Compound & Symmetry & System & Method & Theoretical E$_{gap}$ [eV] & measured \\
\hline
CdPd$_{3}$ & Pm$\bar{3}$m & constrained to the Pd$_{3}$In lattice & GGA-PBEsol & 0.00 & - \\
Hf$_{4}$MgN$_{5}$ & I4/m & +1.5% [001] uniaxial strain, lateral dimensions fixed & r2SCAN meta-GGA & 0.00 & - \\
Rb2CaSn2Se4 & C2/m & - & HSE06 hybrid DFT & 1.18 & - \\
Mo$_{4}$Hf$_{5}$ & P$\bar{3}$m1 & - & HISS & 0.00 & - \\
Cr$_{2}$MnO$_{8}$ & P$\bar{3}$ & two-up, one-down spin sequence & rev-vdW-DF2 & 1.02 & - \\
Ga2Si2S5O & Cm & - & mTASK & 2.10 & - \\
Zn$_{3}$BeTe$_{4}$ & P$\bar{4}$m2 & - & HSE06 hybrid DFT & 2.62 & - \\
P & Pa$\bar{3}$ & under 6 GPa pressure & r2SCAN meta-GGA & 0.00 & P (orthorhombic layered black phosphorus, Cmce) at ambient pressure: band gap = 0.3 eV (electrical measurements) \\
Ga4SeS3 & Pm & - & GW (G0W0 from r2SCAN) & 2.69 & - \\
V$_{5}$MnB$_{8}$ & C2 & under biaxial strain of -1% in the (100) plane & HSE06 hybrid DFT & 0.00 & - \\
Mn2Cl2BrI & R3m & +1% uniaxial strain along [0001] & GW (G0W0 from r2SCAN) & 3.92 & - \\
r-Al$_{2}$Ti & - & +1.5% (001) biaxial strain, out-of-plane dimension fixed & LAK & 0.00 & - \\